Computed values

LDA (VWN) gives LaBi<sub>3</sub> (100) (I4/mmm) (7.1 Å slab) a calculated energy gap of 0.00 eV.
r2SCAN predicts that Co4Ga (I4/m) (remark: doubtful) has a formation energy per atom of -0.06 eV atom⁻¹.
TM predicts that Y<sub>2</sub>Pd<sub>4</sub>Sn (10-11) (R-3m) (11.6 Å slab) (remark: doubtful: it includes the strain energy of another functional's geometry) has an E<sub>surf</sub> of 1.54 J/m^2.
PET-OMAD-S (machine-learned potential) predicts that BaAu<sub>2</sub>AgGa (I-4m2) has an isotropic shear modulus μ (Hill approximation) of 12.37 GPa, a polycrystalline Young's modulus (Hill) of 34.96 GPa, an elastic stiffness coefficient c<sub>11</sub> of 79.54 GPa, an elastic stiffness coefficient c<sub>12</sub> of 53.10 GPa, an elastic stiffness coefficient c<sub>13</sub> of 64.96 GPa and an elastic stiffness coefficient c<sub>33</sub> of 91.95 GPa.
PBEsol predicts that alpha-Fe (110) (11.8 Å slab) has a WF of 4.94 eV. Measurements on it find a work function of 5.12 eV ((110) face).
PET-MAD-S 1.6 (machine-learned potential) gives CuSbSe (Pmn2<sub>1</sub>) an isotropic shear modulus μ (Hill approximation) of 18.01 GPa, a polycrystalline Young's modulus (Hill) of 49.64 GPa, a Poisson's ratio ν<sub>H</sub> in the Hill approximation of 0.378, a longitudinal wave velocity of the polycrystalline aggregate of 3.667 km s⁻¹, a shear sound speed (polycrystalline) of 1.622 km s⁻¹ and a Debye temperature from elastic constants of 196.4 K.
v2-sregTM predicts that a neutral chromium vacancy (V<sub>Cr</sub>) in CeCr<sub>2</sub>CSi<sub>2</sub> (P4/mmm) (24-atom supercell) has a density of states within about 0.4 eV of the Fermi energy of 0.960 states/eV per atom.
HSE06 gives SrAg<sub>3</sub>Ga<sub>2</sub> (C2/m) a density of states within about 0.4 eV of the Fermi energy of 0.382 states/eV per atom.
SevenNet-l3i5 (machine-learned potential) predicts that a neutral niobium antisite on the hafnium site (Nb<sub>Hf</sub>) (site 1 of 2) in HfNbN<sub>2</sub> (P-6m2) (48-atom supercell, referenced to the pure elements) has a defect formation energy of 1.45 eV.
LDA gives Sr<sub>2</sub>MgS<sub>3</sub> (10-10) (P-3m1) (3.5 Å slab) an ionisation energy of 3.48 eV.
LDA predicts that a sheet of Pt5Se9Te (Cm) (2 layers) (remark: doubtful) has an ionisation energy of 5.24 eV.
PBEsol gives MnNi<sub>2</sub> (101) (I4<sub>1</sub>/amd) (10.4 Å slab) a total magnetic moment per atom of 1.46 μB/atom.